DFT results

Q: What does B3LYP give for orthorhombic PbBr2?
A: The volume per atom is 61.0 Å3/atom.
In the lab, it shows a volume of 30.32 Å³/atom (diffraction).

Q: What does r²SCAN give for NdGaO3 (space group Pnma, no. 62) (remark: the highest of several in any direction)?
A: The LO phonon frequency at Γ is 654 cm⁻¹.

Q: What does BEEF-vdW give for K2Au2SnS4 (space group P-1)?
A: The volume per atom is 29.7 Å3/atom.
When it is measured, the volume is 26.85 Å³/atom (diffraction).

Q: What does r²SCANh give for SrCu2O2 (space group I4_1/amd, no. 141)?
A: The calculated Eg is 2.91 eV.
Experimentally, it has a band gap of 3.3 eV.

Q: What does optB88-vdW give for cubic double perovskite Ba2ZnWO6?
A: The volume per atom is 13.6 Å3/atom.
Experiment gives Ba2ZnWO6 (Fm-3m) a volume of 13.37 Å³/atom (diffraction).

Task: estimate the r²SCAN+rVV10 result for gamma′-Fe4N (space group Pm-3m, no. 221).
Answer: unit cell dimension a 3.781 Å
Measurements on it find a = 3.78 Å (γ', N-poor limit, 5.29 mass% N).

Q: What does PBE+U give for Bi3FeMo2O12 (space group C2/c)?
A: The Fe spin moment is 3.76 Bohr magnetons.

Task: estimate the revPBE+D3 result for Nd4InSbS9 (space group P4_32_12, no. 96) (remark: 4f levels left out).
Answer: calculated Eg 2.14 eV
Experimentally, Nd4InSbS9 (tetragonal) has a band gap of 2.12 eV.